We ran HSE06 hybrid DFT on Pb4Ge3Sn (P3m1) and found that its atomic volume is 33 A^3/atom.
We ran PET-OMat-S (machine-learned potential) on tetragonal In₄NPSb₂ (I4̄, no. 82) and found that its elastic stiffness constant C44 is 34.66 GPa, its highest phonon frequency at q = 0 for the cell used in the calculation is 441.4 1/cm, its Voigt-Reuss-Hill Poisson ratio ν_VRH is 0.294, its empirically predicted hardness HV is 3.820 GPa, its longitudinal sound velocity vl (polycrystalline) is 3.917 km s⁻¹ and its aggregate shear-wave velocity VS is 2.115 km s⁻¹.
We ran r2SCAN meta-GGA on hcp Ru (uniaxial strain ∥ [11̄00]: -2%) and found that its atomic volume is 13 A^3/atom. Experimentally, unstrained Ru (P63/mmc) has a volume of 13.55 Å³/atom (diffraction).
When tetragonal Mg₅ZnO₆ (P4/mmm, no. 123) (at a pressure of 6 GPa) is calculated with r2SCAN0, the calculated E_gap is 6.2 eV.
When TaTiB4 (Pmma) (2 + 2 superlattice) is calculated with DFT (PBEsol), the incompressibility is 294 GPa.
When orthorhombic CaCdO₂ (Pnma, no. 62) is calculated with r2SCAN+D4, the reciprocal of the direction-averaged inverse hole effective mass is 1.458 m0.
We ran Stillinger-Weber (force field) on trigonal Hg₂SeTe (P3m1, no. 156) (at a pressure of 0.5 GPa) and found that its lowest ω_opt(Γ) (< 0 if imaginary) is 19.64 1/cm.
We ran DFT (PBEsol) on Sc3InGaN5 (R3m) and found that its atomic volume is 11 A^3/atom.